Calculations on Bi2MnCa in P4/nmm with r2SCAN yield a largest atomic moment of 4.26 μB, a magnetisation of 0.00 T, a size of the spin polarisation at Fermi level of 0.0 % and a lead of parallel spins over the best other order of -260 meV per magnetic atom. Measurements on it find an ordered moment of 3.73 μB (for Mn, 10 K, neutron powder diffraction).
Calculations on cubic perovskite MnKF3 with r2SCAN+rVV10 yield a largest atomic moment of 4.18 μB, a magnetisation of 0.00 T and a lead of parallel spins over the best other order of -56 meV per magnetic atom. In the lab, it shows an ordered moment of 5.1 μB (perovskite, for Mn, neutron diffraction).